Calculated properties

Sc2AgSi2 [P4/mbm] by r²SCAN => V/N 17.8 Å³/atom
NbW7 [P4/mmm] by r²SCAN => V/N 16.1 Å³/atom
Cu8InGa7O16 [P1] by r²SCAN => V/N 12.1 Å³/atom
Mg17CdAl11 [Cm] by r²SCAN => V/N 19.9 Å³/atom
BaCaBi3 [Imm2] by r²SCAN+rVV10 => V/N 35.5 Å³/atom
Cu4In3AlSe8 [P1] by r²SCAN+rVV10 => V/N 23.5 Å³/atom
Zr4AgIn3 [I4/mmm] by r²SCAN => V/N 21.4 Å³/atom
Lu2NiAg [Fm-3m] by r²SCAN => V/N 20.0 Å³/atom
UPdSb2 [P4/nmm] by r²SCAN+rVV10 => V/N 23.2 Å³/atom
Ca3Cu4Ge4 [Immm] by r²SCAN+rVV10 => V/N 18.8 Å³/atom
CaCd4Te5 [P3m1] by GGA-PBEsol => V/N 35.8 Å³/atom
Cd5Te4Se [I-4] by r²SCAN+rVV10 => V/N 33.2 Å³/atom
Cu2BeGeTe4 [I-4] by r²SCAN+rVV10 => V/N 25.2 Å³/atom
LaAuZnAs2 [P3m1] by r²SCAN+rVV10 => V/N 22.4 Å³/atom
Sr2Ca2Bi2S [I4/mmm] by r²SCAN+rVV10 => V/N 33.5 Å³/atom
Heusler Ru2FeSi by r²SCAN+rVV10 => V/N 12.6 Å³/atom
AsN9 [P21/c] by r²SCAN+rVV10 => V/N 13.6 Å³/atom
Fe5Ga [Cmmm] by r²SCAN => V/N 12.1 Å³/atom
BaSrZrNbO6 [P4mm] by GGA-PBEsol => V/N 13.8 Å³/atom
Tb3Cu2Ge4 [C2/m] by r²SCAN => V/N 19.7 Å³/atom
La12Y11ScO24(O2)12 [Cm] by r²SCAN => V/N 14.1 Å³/atom
Ca2Pd3Sb4 [I4/mmm] by r²SCAN => V/N 23.5 Å³/atom
V2O2(OH)3 [Cm] by r²SCAN+U+rVV10 => V/N 8.5 Å³/atom
ThRh4B4 [P42/nmc] by GGA-PBEsol => V/N 11.8 Å³/atom
HfBe2 [P6/mmm] by r²SCAN+rVV10 => V/N 13.0 Å³/atom
SrLa3ReSi5O18 [P1] by r²SCAN => V/N 15.2 Å³/atom
BiTh2N2 [I4/mmm] by r²SCAN => V/N 23.4 Å³/atom [experiment: volume 22.62 Å³/atom (diffraction)]
CaAs2O6 [P63/mcm] by r²SCAN => V/N 11.6 Å³/atom
Ag3BiSe4 [C2/m] by r²SCAN+rVV10 => V/N 22.7 Å³/atom
Sr5Pb3 [I4/mcm] by r²SCAN => V/N 39.1 Å³/atom
Sc2AsSe [I41/amd] by r²SCAN => V/N 20.4 Å³/atom
AgNO3 [R-3c] by HSE => V/N 13.9 Å³/atom [experiment: AgNO3 (Pbca): volume 12.97 Å³/atom (diffraction)]